Computed values

In2TeSe, sheet; HSE06@PBE (remark: doubtful); electron affinity: 4.1 eV
WMoSSe3 (space group No. 8), two-dimensional crystal, 1-layer slab; PBE+D3(BJ) (remark: doubtful); electron affinity: 4.0 eV
Zn2Cd3S3Se2 (space group No. 8); revPBE+D3(BJ); calculated energy gap: 1.0 eV
tetragonal BiOBr, two-dimensional crystal, 1-layer slab; HSE06@PBE; calculated energy gap: 3.4 eV [experiment: bulk BiOBr (P4/nmm): band gap = 2.92 eV (experimental value quoted from Springer Materials)]
NaMnP (space group No. 129), (100) face, 11.1 Å slab; DFT (PBEsol); electron work function: 3.2 eV
ordered Sc0.5Ga0.5N (space group No. 156), (11-20) face, 8.4 Å slab; r2SCAN meta-GGA; electron affinity: 2.3 eV
CuSe2 (space group No. 58); DFT (PBEsol); average volume per atom: 19 Å³ per atom [experiment: volume = 20.40 Å³/atom (diffraction)]
HfTi4N5 (space group R-3m), neutral Ti-on-Hf antisite, 40-atom cell, from the pure elements; DFT (PBEsol); formation enthalpy: -0.3 eV